With r2SCAN meta-GGA, we obtain for cubic SrTiO3 in Pm-3m a conduction-band effective mass of 0.60 m_0. Measurements on it find an electron mass of 1.5 mₑ (a cyclotron mass, at a low temperature, by quantum oscillations, on electron-doped single crystals). Calculations on trigonal MgCdZn2S4 in P3m1, No. 156 (periodic 1/1 multilayer) with mBJ yield a conduction-band effective mass of 0.29 m_0. Calculations on cubic BZO in Pm-3m, No. 221 with GGA-PBEsol yield a conduction-band effective mass of 0.49 m_0. With GGA-PBEsol, we obtain for tetragonal Sc2GaN3 in I4/mmm, No. 139 a conduction-band effective mass of 0.23 m_0. With GGA-PBE, we obtain for orthorhombic hafnium orthosilicate (HfSiO4) in Cmmm, No. 65 a conduction-band effective mass of 0.53 m_0. With GGA-PBEsol, we obtain for rhombohedral In2AlGaO6 in R3, No. 146 a conduction-band effective mass of 0.21 m_0. Calculations on monoclinic LaScTa2O8 in Cm, No. 8 with r²SCAN+D3(BJ)-ATM (remark: doubtful) yield a conduction-band effective mass of 1.59 m_0. With rev-vdW-DF2, we obtain for trigonal Zn4TeSSe2 in P3m1, No. 156 (periodic 2/2 multilayer) a conduction-band effective mass of 0.09 m_0. With WC, we obtain for ScInGa2O6 in P-3m1 (1 + 1 superlattice) a conduction-band effective mass of 0.29 m_0. With PBE+D3(BJ), we obtain for trigonal ordered WS0.5Se1.5 in P3m1, No. 156 a conduction-band effective mass of 0.46 m_0. Calculations on Ga4P3As in Amm2 with GGA-PBE yield a conduction-band effective mass of 0.09 m_0. With r2SCAN meta-GGA, we obtain for tetragonal HfZrSiGeO8 in I-4, No. 82 (periodic 1/1 multilayer) (remark: doubtful) a conduction-band effective mass of 1.85 m_0. Calculations on trigonal WMoS2TeSe in P3m1, No. 156 (periodic 1/1 multilayer) with DFT-LDA yield a conduction-band effective mass of 0.52 m_0. Calculations on trigonal MoWS3Se in P3m1, No. 156 (periodic 2/2 multilayer) with GLLB-SC yield a conduction-band effective mass of 0.64 m_0. Calculations on Bi2ScAlO6 in R3m (1 + 1 superlattice) with GGA-PBEsol yield a conduction-band effective mass of 0.39 m_0. With DFT-LDA, we obtain for monoclinic ordered SnTe0.5S1.5 in C2, No. 5 a conduction-band effective mass of 0.32 m_0. With WC, we obtain for tetragonal Mg2RbAgF6 in P4/mmm, No. 123 (periodic 2/2 multilayer) a conduction-band effective mass of 0.74 m_0. With DFT-LDA, we obtain for CaSnF2I2 in P4mm a conduction-band effective mass of 0.37 m_0. Calculations on tetragonal SnTiSe4 in I-4, No. 82 with GGA-PBE yield a conduction-band effective mass of 0.64 m_0. Calculations on tetragonal ordered AlP0.5As0.5 in P-4m2, No. 115 with GLLB-SC yield a conduction-band effective mass of 0.31 m_0. Calculations on cubic ordered BaTe0.25Se0.75 in Pm-3m, No. 221 with PBE+D3 yield a conduction-band effective mass of 0.39 m_0. With PBE+D3(BJ), we obtain for orthorhombic antimony sulfide iodide (SbSI) in Pnma, No. 62 a conduction-band effective mass of 0.33 m_0. Calculations on monoclinic yttrium tantalate (YTaO4) in P21, No. 4 with PW91 yield a conduction-band effective mass of 1.60 m_0. With GGA-PBE, we obtain for trigonal ordered Ga0.5Al0.5P in P3m1, No. 156 a conduction-band effective mass of 0.29 m_0.